First-principles data

Compound & Space group & expt. & Theory & Result \\
\hline
TaWS2Se2 & P3m1 & - & PBE+D3(BJ) & unit-cell parameter a 3.289 angstrom; unit-cell parameter c 12.35 angstrom \\
4H-SnS$_2$ & P6$_3$mc & a = 3.647, c = 11.811 Å (4-layer polytype); SnS2 (α): density 4.5 g/cm³ & PBE+D3(BJ) & unit-cell parameter a 3.666 angstrom; unit-cell parameter c 11.64 angstrom; ρ 4.481 g cm⁻³; average nearest-neighbour interatomic distance 2.582 angstrom; average layer spacing d$_{avg}$ 5.820 angstrom \\